First-principles data

- Ti2SnC MAX phase (P63/mmc): r2SCAN0 cell volume per atom 14.6 A^3/atom
- tetragonal Cu4O3 (I41/amd): BEEF-vdW (remark: in its own antiferromagnetic order) magnetization M 0.00 μB per atom
- cubic thallous chloride (TlCl) (Pm-3m): r2SCAN0 highest Γ-point phonon frequency including LO-TO splitting 165 cm^-1, LO phonon frequency at Γ 165 cm^-1 [experiment: zone-centre LO phonon 158 cm⁻¹ (infrared reflectivity oscillator fit)]
- orthorhombic Rb4Ge(P2Se6)2 (Pca21): RPBE (remark: it relaxed far from the starting structure) E_f -0.54 eV atom⁻¹
- rock-salt BaS (Fm-3m), on the r2SCAN+rVV10 structure: HSE06 calculated minimum direct energy gap 3.25 eV [experiment: smallest direct gap 3.94 eV (NaCl type, single crystal, 2 K, direct gap at X point)]
- cubic Li2Pt3B (P4332): LAK cell length a 6.867 Å [experiment: a = 6.755 Å (filled β-Mn type)]
- C14 TiCr2: HSEsol cell volume per atom 13.0 A^3/atom [experiment: volume 14.05 Å³/atom (diffraction)]
- hexagonal perovskite Ba5Nb4O15, using r2SCAN+D4 cell and atomic positions: r2SCAN (remark: of the electrons alone, at long wavelengths) index of refraction 2.16, optical birefringence 0.130
- 2H-tin(IV) sulfide (P-3m1): r2SCANh clamped-ion dielectric permittivity ε(∞) 5.83 [experiment: electronic permittivity 7.6 (in the basal plane)]
- fluorite CdF2 (Fm-3m), on the r2SCAN structure: r2SCAN with independent particles and G0W0's gap, where absorption reaches 1 per μm (remark: by direct transitions alone, 0.87 eV above the indirect gap) calculated E_g^opt 7.32 eV [experiment: band gap 8.0 eV (cubic fluorite)]
- C40 TaSi2 (P6422): optB86b-vdW cell length a 4.794 Å, c-axis lattice parameter 6.586 Å [experiment: a = 4.784, c = 6.57 Å (hexagonal)]
- tetragonal Na3WO4Cl (P4/nmm): revPBE E_f -2.03 eV atom⁻¹